NbMoCSi (space group P3m1) (P3m1 order with 14% unlike pairs) was studied in rSCAN, where its near-Fermi-level density of states (DOS, window half-width ≈ 0.4 eV) equals 0.580 states/eV per atom.
Within r2SCAN meta-GGA, tetragonal Cr2 Mn1 O4 (space group I4₁/amd) is found to have a maximum local spin moment of 4.450 μ_B.
monoclinic O2 S1 Se1 Sr2 (space group Cc) (biaxial ε_∥ = +2%, (001) plane) was studied in PET-MAD-S 1.6+D3(BJ) (machine-learned potential), where its strain energy per atom equals 6.408 meV atom⁻¹ and its mean in-plane normal stress in the tension-positive convention equals 2.310 GPa.
monoclinic Bi1 Ga2 N12 Sc8 Y1 (space group C2/m) was studied in DFT (PBEsol), where its formation enthalpy equals -1.36 eV per atom.
CdI2-type SiS₂ was studied in r2SCAN meta-GGA, where its theoretical minimum direct energy gap equals 2.294 eV.
tetragonal Ca1 Hf2 O7 Sr2 (space group I4mm) (pressurized to 3 GPa) was studied in DFT (PBE), where its cell volume per atom equals 14.3 Å3/atom.
rhombohedral Al2 P1 Sb1 (space group R-3m) was studied in r2SCAN meta-GGA (remark: doubtful), where its mean carrier speed at the Fermi energy equals 10.00 10⁵ m/s.
Within MACE-MPA-0 (machine-learned potential), Mn6ZnAlC2 (space group P4/mmm) is found to have an elastic stiffness constant C44 of 86.52 GPa.
hexagonal Na3P (space group P63/mmc) was studied in DFT (PBEsol), where its elastic stiffness constant C33 equals 61.87 GPa, its elastic stiffness constant C44 equals 11.25 GPa, its ν_H equals 0.253, its longitudinal wave velocity of the polycrystalline aggregate equals 5.080 km s⁻¹, its aggregate shear-wave velocity V_S equals 2.920 km s⁻¹ and its elastic Debye temperature θ_D equals 339.1 K.
Within DFT-LDA, willemite-II Si3N4 (space group I-43d) (remark: doubtful: it includes the strain energy of another functional's geometry) is found to have an energy relative to the Fd-3m phase of 10.22 meV atom⁻¹.
cubic Li2 Nb1 O6 Ta1 (space group Fm-3m) was studied in LDA+U, where its theoretical E_gap equals 1.89 eV.
orthorhombic Al1 B4 Cr3 (space group Pmmm) was studied in DFT-LDA, where its formation enthalpy equals -0.51 eV per atom.
monoclinic C1 N1 Zr2 (space group C2/m) (biaxial ε_∥ = +3.6%, (001) plane) was studied in PET-MAD-S 1.6 (machine-learned potential), where its strain energy per atom equals 46.62 meV atom⁻¹ and its mean in-plane normal stress in the tension-positive convention equals 15.32 GPa.
Within MACE-MPA-0 (machine-learned potential), ZrSnO4 (space group Cmmm) is found to have a bulk modulus K of 183 GPa.
Within r2SCAN meta-GGA, tetragonal Ge1 Ir1 Ru1 Si1 (space group P4mm) is found to have a wavenumber of the lowest-lying optical phonon at the Brillouin zone centre (negative if imaginary) of 32.70 cm^-1.
Within DFT (PBE), Sr2YSbO6 (space group I4/m) (remark: doubtful) is found to have a harmonic average of the effective mass of holes over crystal directions of 2.453 m₀.
AlB2-type NbB2 (space group P6/mmm) (+2.4% biaxial strain in the (0001) plane) was studied in PET-OMAD-S (machine-learned potential), where its strain energy per atom equals 16.34 meV atom⁻¹ and its mean in-plane normal stress in the tension-positive convention equals 10.91 GPa.
Within DFT (PBEsol), CaMgTe2Se8 (space group I-4) is found to have a near-Fermi-level density of states (DOS, window half-width ≈ 0.4 eV) of 0.472 states/eV per atom.
trigonal In3 Ni2 (space group P-3m1) (biaxial ε_∥ = +1%, (0001) plane) was studied in DFT (PBE), where its near-Fermi-level density of states (DOS, window half-width ≈ 0.2 eV) equals 0.370 states/eV per atom and its mean in-plane normal stress in the tension-positive convention equals 1.720 GPa.
Within r2SCAN meta-GGA, La7Pt3 (space group P63mc) is found to have a near-Fermi-level density of states (DOS, window half-width ≈ 0.4 eV) of 1.056 states/eV per atom.
Within DFT (PBEsol), Si3Ge5 (space group Cm) (+0.5% biaxial strain in the (001) plane) is found to have a cell volume per atom of 21.9 Å3/atom.
Within DFT (PBEsol), cubic As1 Ba1 Ce1 Na1 O6 (space group F-43m) (biaxial ε_∥ = -3%, (001) plane) is found to have a ρ_calc of 6.078 g/cm³, an average distance from each atom to its closest neighbor of 2.054 Å, a shortest Ba–neighbor distance in the first coordination shell of 2.795 Å, a maximum first-shell bond length around barium of 2.864 Å and an ε_zz (z normal to the (001) plane) of 1.862 %.
trigonal Mg1 S4 Zn3 (space group P3m1) (uniaxially strained by -2.4% along [0001]) was studied in DFT (PBEsol), where its wavenumber of the lowest-lying optical phonon at the Brillouin zone centre (negative if imaginary) equals 46.04 cm^-1, its mean clamped-ion dielectric constant equals 5.504, its zero-frequency electronic refractive index (directional average) equals 2.346 and its extraordinary minus ordinary refractive index equals -0.026.
Within DFT (PBEsol), face-centered cubic Au is found to have a cell volume per atom of 17.0 Å3/atom. Experiment gives Au (Fm-3m) a volume of 16.88 Å³/atom (293 K, diffraction).